Measurements on CS2 (phase not stated) find a density of 1.5539 g/cm³ (157.5 K). Within HSE06+D3, CS2 (carbon disulphide) [P42/mnm] is found to have a density of 1.361 g cm⁻³, an avg. NN distance rNN of 1.541 Å, a unit cell dimension a of 5.439 Å, a unit cell dimension c of 6.283 Å and an average first-shell bond length around the S site of 1.541 Å.
Within HSE06+D3, MgIn2Se4 (magnesium indium selenide) [I-4] is found to have a density of 4.777 g cm⁻³, an avg. NN distance rNN of 2.580 Å, a unit cell dimension a of 5.847 Å, a unit cell dimension c of 11.59 Å and a shortest In–X distance (X any atom) of 2.591 Å.
Experimentally, unstrained GeO2 (P3121) has a volume of 13.54 Å³/atom (298 K, diffraction). Within DFT (PBEsol), alpha-quartz GeO2 [P3121] (-1% uniaxial strain along [0001]) is found to have a mean atomic volume of 13.6 Å^3/atom.
Within AM05, Ru5CrSi4 [P4/mmm] (remark: not the ground state) is found to have a density of electronic states g(E) within roughly 0.2 eV on either side of the Fermi level of 0.419 states/eV per atom and a maximum site-projected spin moment of 1.885 μB.
When unstrained ZnAl2O4 (Fd-3m) is measured, the volume is 9.46 Å³/atom (diffraction). Within HSE06 hybrid DFT, gahnite (zinc aluminate) (under biaxial strain of +1.2% in the (111) plane) is found to have a mean atomic volume of 9.6 Å^3/atom.
Within PET-OMat-S (machine-learned potential), Ba4Ni [Fdd2] (+2% biaxial strain in the (001) plane, other dimensions held) is found to have a strain energy per atom of 3.918 meV atom⁻¹ and a mean in-plane stress (negative in compression) of 0.495 GPa.
1T-manganese ditelluride was studied in HSE06 hybrid DFT, where its calculated bandgap equals 0.00 eV.
Pb6SiO8 [F-43m] was studied in SevenNet-0 (machine-learned potential), where its lowest ω_opt(Γ) (< 0 if imaginary) equals -30.71 cm-1.
Measurements on Mn3Si (cubic, Fm-3m) at ambient pressure find a density of 6.6 g/cm³ (theoretical density). Within DFT (PBEsol), Mn3Si (trimanganese silicide) [Pm-3n] (8 GPa) is found to have a unit cell dimension a of 4.354 Å, a density of 7.761 g cm⁻³, an avg. NN distance rNN of 2.241 Å, a minimum distance from Mn to its nearest neighbors of 2.177 Å, a largest Mn–ligand distance in the first coordination shell of 2.666 Å and a ΔV/V of -2.747 %.
Within OFR2, AlPtCoMn [F-43m] (under biaxial strain of +1% in the (110) plane) is found to have a density of electronic states g(E) within roughly 0.2 eV on either side of the Fermi level of 0.212 states/eV per atom, a mean Fermi velocity ⟨vF⟩ of 7.572 10⁵ m/s, a near-EF spin polarization of 97.16 % and a maximum site-projected spin moment of 3.466 μB.
Within DFT (PBEsol), In2Ni2Sr [C2/m] is found to have a lowest ω_opt(Γ) (< 0 if imaginary) of 97.41 cm-1.
Within DFT (PBEsol), Ba2ScTaO6 [P4/mmm] (-1% uniaxial strain along [001]) is found to have a strain energy per atom of 1.187 meV atom⁻¹ and a σ_uniaxial (tensile > 0) of -2.547 GPa.
Zn4PbS3Te2 [I4/mmm] was studied in MACE-MPA-0 (machine-learned potential) (remark: without LO-TO splitting), where its top zone-centre optical mode equals 288 cm-1.
Within WC, Pt3Ta [Pm-3m] (under biaxial strain of +2% in the (110) plane) is found to have a density of electronic states g(E) within roughly 0.2 eV on either side of the Fermi level of 1.236 states/eV per atom, a mean Fermi velocity ⟨vF⟩ of 2.525 10⁵ m/s, a strain energy per atom of 14.77 meV atom⁻¹ and a mean in-plane stress (negative in compression) of 7.749 GPa.
Within MS-PBEl, Pt3RuZr2Si4 [P-4m2] is found to have a formation energy per atom of -0.96 eV atom⁻¹.
Within SOGGA, PdNiSrSi [P-3m1] is found to have a mean atomic volume of 19.2 Å^3/atom.
Within DFT (PBEsol), Ag2LiPCl6 [R3] (remark: doubtful) is found to have a mh* (harmonic average over directions) of 1.458 m_e.
Within DFT (PBEsol), Ni2Pt5Fe2Si [P4/mmm] is found to have a unit cell dimension a of 2.726 Å, a unit cell dimension c of 17.77 Å, a density of 15.50 g cm⁻³ and an avg. NN distance rNN of 2.588 Å.
Within r2SCAN meta-GGA, PtMg2Sr [Cmcm] is found to have a unit cell dimension a of 4.340 Å, a b-axis lattice constant of 11.27 Å, a unit cell dimension c of 8.146 Å, a density of 5.524 g cm⁻³ and an avg. NN distance rNN of 2.853 Å.
Within HSE06 hybrid DFT, HgLi2SiS3Se [Cc] is found to have a formation energy per atom of -0.91 eV atom⁻¹.
Ru4LaCaGe4 [P4/mmm] was studied in PET-OMat-S (machine-learned potential) (remark: without LO-TO splitting), where its top zone-centre optical mode equals 276 cm-1.
SrAgTeCl [P4/nmm] was studied in HSE06 hybrid DFT, where its CBM effective mass equals 0.23 m_e.
Within r2SCAN meta-GGA, Al8Ni2Rh4PtIr [Imm2] is found to have a calculated bandgap of 0.00 eV.
Al4In3AsSb6 [R3m] was studied in PET-OMAD-S (machine-learned potential), where its mean atomic volume equals 30.5 Å^3/atom.
ordered Hf0.75Ti0.25P [P3m1] was studied in PBEsol+DMFT, where its largest local d moment surviving at long times in the paramagnet equals 0.109 μB, its maximum short-time (τ = 0) d-shell moment equals 1.604 μB and its quasiparticle mass renormalisation equals 1.065.
C12H10Cl2CdN2O4 [P-1] was studied in HSE06+D3(BJ), where its mean atomic volume equals 11.0 Å^3/atom.
Within rev-vdW-DF2, Sc4Bi4Se8TeS3 [Pm] is found to have a mean atomic volume of 26.4 Å^3/atom.
A15 SnV3 was studied in rSCAN, where its density of electronic states g(E) within roughly 0.2 eV on either side of the Fermi level equals 1.462 states/eV per atom.
Within EAM (force field), Pd8Ag [I4/mmm] is found to have a mean atomic volume of 14.9 Å^3/atom.
Within r²SCAN+D3(BJ), SnPdTi6 [P-3] is found to have a density of electronic states g(E) within roughly 0.4 eV on either side of the Fermi level of 1.054 states/eV per atom and an energy relative to the Pm-3 ordering of -22.06 meV atom⁻¹.
Within r2SCAN meta-GGA, Bi2CuNaO2Se2 [P-4m2] is found to have a mean atomic volume of 18.5 Å^3/atom.
Within DFT-LDA, Sn2ZrFe2 [I4/mmm] is found to have a calculated bandgap of 0.00 eV.